compound	symmetry	system	theory	remark	result	observed
WPtSe2Te2	P-3m1	-	r2SCAN+rVV10	doubtful: differences from other cells or methods may come from unequal k-meshes, smearings or other settings	bulk modulus 40 GPa	-
manganese cobalt germanide (MnCo2Ge)	Fm-3m	+3% biaxial strain parallel to (001)	r2SCAN	-	net magnetic moment 1.26 μB/atom	unstrained MnCo2Ge (Fm-3m): saturation moment per atom 1.25 μB (polycrystal, 4.2 K, magnetisation at 70 kOe)
Mn3Ag2 intermetallic	I4/mmm	-	PBEsol	doubtful	volume 13.7 Å³/atom	-
hafnium oxide (HfO2)	Pbcn	+1.5% [001] uniaxial strain	SevenNet-0 (machine-learned potential)	-	energy relative to the unstrained cell 1.817 meV/atom; uniaxial stress, positive in tension 3.137 GPa	-
gold hydride (AuH)	P6_3mc	-	WC	-	computed band gap 0.00 eV	-
magnesium bismuth oxide (MgBi4O8)	P-1	-	HSE06	-	onset of strong absorption (10 per μm) 2.590 eV; reflectance at 589 nm 18.99 %; refractive index at 589 nm 2.544; extinction coefficient at 589 nm 0.036; refractive index at 193 nm 2.400; extinction coefficient at 193 nm 1.250	-
Nb2CSe2	R-3m	(0001)-plane biaxial strain: +2%, cell clamped out of plane	LDA	doubtful: the average over energy may be far from the value at the Fermi level itself, and can even change the other way	density of states within about 0.2 eV of the Fermi level 0.255 states/eV per atom	-
FeMnO3	P21/m	-	AM05	-	net magnetic moment 1.40 μB/atom	-
Na2HgGeS4	I-42m	-	optPBE-vdW	-	computed band gap 1.05 eV	-
C20H10N2	P-1	at 2 GPa	r2SCAN+rVV10	-	hole mass (harmonic mean over directions) 2.420 m_e	-
AlNF	C2/m	on the lattice of InNF	r2SCAN+rVV10	-	hole mass (harmonic mean over directions) 0.760 m_e	-
NbMnGa	P63/mmc	-	LDA	-	volume 13.9 Å³/atom	-